r2SCAN gives intermetallic VNi2Al3 (space group P4/mmm) a volume of 13 A^3/atom.
r²SCAN+D3(BJ)-ATM predicts that CuAl2Se3I (space group Cm) has a volume of 25 A^3/atom.
r2SCAN gives intermetallic Hf2Ni4ZnGa (space group P-3m1) a volume of 14 A^3/atom.
PBEsol predicts that the yttrium scandium indium nitride YScIn4N6 (space group C2/m) has a volume of 13 A^3/atom.
SevenNet-l3i5 (machine-learned potential) gives intermetallic TiPt2Zn2 (space group C2/m) a volume of 15 A^3/atom.
MACE-MPA-0 (machine-learned potential) gives the lanthanum zinc silicide LaZnSi (space group F222) a volume of 22 A^3/atom.
HSE06 gives yttrium phosphate (YPO4) (space group P6222) a volume of 20 A^3/atom. Experiment gives YPO4 (I41/amd) a volume of 11.90 Å³/atom (diffraction).
r2SCAN predicts that Sr2LaO3 (space group C2/m) has a volume of 17 A^3/atom.
r2SCAN predicts that intermetallic CaV2Ga4 (space group I4/mmm) has a volume of 16 A^3/atom.
PBEsol predicts that the titanium germanide Ti2Ge (space group I4/mcm) has a volume of 16 A^3/atom.
r²SCAN+rVV10 predicts that Ir4Zr4Si3Ge (space group Pm) has a volume of 16 A^3/atom.
HSE06 gives Cu2SiSSe2 (space group Cmc21) a volume of 20 A^3/atom.
MACE-MPA-0 (machine-learned potential) predicts that intermetallic SrPdPb3 (space group Fmm2) has a volume of 30 A^3/atom.
MS0 gives the beryllium silver tin selenide BeAg2SnSe4 (space group I-42m) a volume of 24 A^3/atom.
r2SCAN predicts that intermetallic HfPdZn4 (space group P4/mmm) has a volume of 15 A^3/atom.
r2SCAN predicts that In4Al2P3As3 (space group Cm) has a volume of 25 A^3/atom.
rev-vdW-DF2 gives Hf3S2Se2Te2 (space group C2) a volume of 26 A^3/atom.
PET-OMat-S (machine-learned potential) predicts that intermetallic Nb4Co2Ag (space group Cmmm) has a volume of 16 A^3/atom.
PBEsol predicts that CaTaNO2 (space group I4/mcm) has a volume of 12 A^3/atom.
PBEsol gives intermetallic LiSc4AgZn2 (space group C2/m) a volume of 19 A^3/atom.
PBEsol predicts that tantalum pentoxide (Ta2O5) (space group C2/m) (remark: doubtful: two programs disagree under PBEsol) has a volume of 18 A^3/atom. Measurements on Ta2O5 (Pmmm) find a volume of 12.73 Å³/atom (diffraction).
r2SCAN gives the yttrium nickel antimonide YNi4Sb2 (space group P42/mnm) a volume of 16 A^3/atom.
r2SCAN gives intermetallic AuZn5 (space group P21/m) a volume of 15 A^3/atom.
PBEsol gives MnRhSb (space group F-43m) a volume of 18 A^3/atom. Experiment gives it a volume of 19.34 Å³/atom (diffraction).